First-principles data

When ScAgCuZn (space group F-43m) is calculated with HSE, the C44 is 36.95 GPa, the Poisson's ratio (Hill) is 0.382, the longitudinal wave speed c_L in a polycrystal is 4.179 km s⁻¹, the polycrystalline shear wave velocity is 1.827 km s⁻¹ and the Debye characteristic temperature from elastic data is 241.4 K.

We ran vdW-DF-cx on RbZnAs (space group P63/mmc, no. 194) (remark: without LO-TO splitting) and found that its highest-frequency Γ mode without LO–TO splitting is 243 cm-1.

We ran vdW-DF3-opt2 on In3Ga5P2As6 (space group R3m, no. 160) (at 3 gigapascals) and found that its calculated bandgap energy is 0.00 eV.

When RbB2NbO6 (space group R-3, no. 148) is calculated with N12, the Hill shear modulus is 29.99 GPa, the Young's modulus (Voigt–Reuss–Hill average) is 74.94 GPa, the C11 is 212.7 GPa, the C12 is 34.27 GPa and the C13 is 34.47 GPa.

We ran HSE on BaV2O6 (barium metavanadate) (space group C222, no. 21) and found that its formation energy per atom is -2.73 eV/atom. In experiments on it, the formation enthalpy is -2280 kJ/mol (298 K, thermochemical tables).

We ran TASK on Ba2Al2O5 (space group C2/m, no. 12) and found that its calculated bandgap energy is 5.39 eV.

We ran HSE on VB4 (space group Immm, no. 71) and found that its lowest zone-center optical phonon frequency (negative if imaginary) is 424.2 cm-1.

We ran HSE12 on HfNb4 (space group R-3m, no. 166) and found that its density of states within about 0.2 eV of the Fermi energy is 1.004 states/eV per atom, its Hill shear modulus is 36.09 GPa, its Young's modulus (Voigt–Reuss–Hill average) is 100.7 GPa, its C11 is 203.9 GPa, its C12 is 126.5 GPa and its C13 is 143.6 GPa.

When GeSi3 (space group P3m1, no. 156) (at 2 gigapascals) is calculated with GGA-PBEsol, the cell volume per atom is 20.2 Å³ per atom.

We ran GGA-PBEsol on NbGa (space group Cmcm, no. 63) (biaxially strained by -0.5% in the (010) plane) (remark: without LO-TO splitting) and found that its highest-frequency Γ mode without LO–TO splitting is 309 cm-1.

We ran GGA-PBEsol on RbMoTeO6 (space group P312, no. 149) (-1% strain applied along the [0001] axis) and found that its density of states within about 0.2 eV of the Fermi energy is 0.192 states/eV per atom, its E(ε) − E(0) is 0.167 meV/atom and its uniaxial tensile stress (negative in compression) is -0.331 GPa.

We ran MACE-MPA-0 (machine-learned potential) on Ti2MoSn (space group Ama2) (remark: without LO-TO splitting) and found that its highest-frequency Γ mode without LO–TO splitting is 294 cm-1.